Simulation summary

According to r²SCAN, Zr2CoRuNi2Si4 [C222] has a net magnetic moment μ of 0.10 Bohr magnetons per atom.
According to PW91, Co6GaAl [P4/mmm] (pressure: 1.5 GPa) has a net magnetic moment μ of 0.96 Bohr magnetons per atom.
At the PBE level, CoAl [Pm-3m] (on the lattice of IrAl) shows a net magnetic moment μ of 0.05 Bohr magnetons per atom.
According to PBE, Pb2HfRuO6 [P4/mmm] (remark: doubtful) has a net magnetic moment μ of 0.18 Bohr magnetons per atom.
At the SCAN level, Fe5Ni3 [Im-3m] shows a net magnetic moment μ of 2.15 Bohr magnetons per atom. Measurements on Fe0.625Ni0.375 (alloy) find a saturation moment per atom of 1.914 μB (2 K, mean moment, mainly fcc).
According to r2SCAN+rVV10, mercury chromium sulfide [Fd-3m] has a net magnetic moment μ of 0.86 Bohr magnetons per atom. As measured, it has a saturation moment per atom of 0.78 μB (spinel, in a saturating field, metamagnetic, spiral order in zero field).
According to PBE, SbFeO3 [P4mm] (remark: not the ground state) has a net magnetic moment μ of 1.00 Bohr magnetons per atom.
According to PBE, LuYCo4 [F-43m] (ε_[110] = +1%, uniaxial) has a net magnetic moment μ of 0.62 Bohr magnetons per atom.
According to LDA, Cu4O3 [I41/amd] (+3.6% biaxial strain in the (001) plane) has a net magnetic moment μ of 0.07 Bohr magnetons per atom.
According to revPBE, VWNbO6 [Cm] has a net magnetic moment μ of 0.25 Bohr magnetons per atom.
According to PBE, ilmenite cobalt titanate (biaxially strained by -3% in the (10-10) plane) has a net magnetic moment μ of 0.60 Bohr magnetons per atom.
At the PW91 level, CoFe [P-6m2] (remark: not the ground state) shows a net magnetic moment μ of 1.97 Bohr magnetons per atom. When Fe0.5Co0.5 (Pm-3m) is measured, the saturation moment per atom is 2.42 μB (magnetization).
At the PBE level, Ni2In-type Mn2Sn [P63/mmc] (-1% uniaxial strain along [1-100]) shows a net magnetic moment μ of 2.00 Bohr magnetons per atom. As measured, unstrained Mn2Sn (P63/mmc) has a saturation moment per atom of 0.9 μB.
At the HSE06 level, MnZnS2 [Cm] (biaxially strained by +0.5% in the (001) plane) shows a net magnetic moment μ of 0.00 Bohr magnetons per atom.
At the HSE06 level, SrFe2TiO6 [R3] shows a net magnetic moment μ of 0.00 Bohr magnetons per atom.
According to HSE06, AuFeOS [Cmme] has a net magnetic moment μ of 0.00 Bohr magnetons per atom.